Calculated properties

Zr2InN MAX phase, (0001) plane strained biaxially by -1.5% by PBEsol => volume 17 Å³ per atom
Li2AgIn in F-43m by r²SCAN => volume 18 Å³ per atom [experiment: volume = 17.74 Å³/atom (diffraction)]
Mg2Hg4Se5Te in P3m1, #156 by PBEsol => volume 29 Å³ per atom
ordered SnSe1.75S0.25 in R3m, #160 by rev-vdW-DF2 => volume 27 Å³ per atom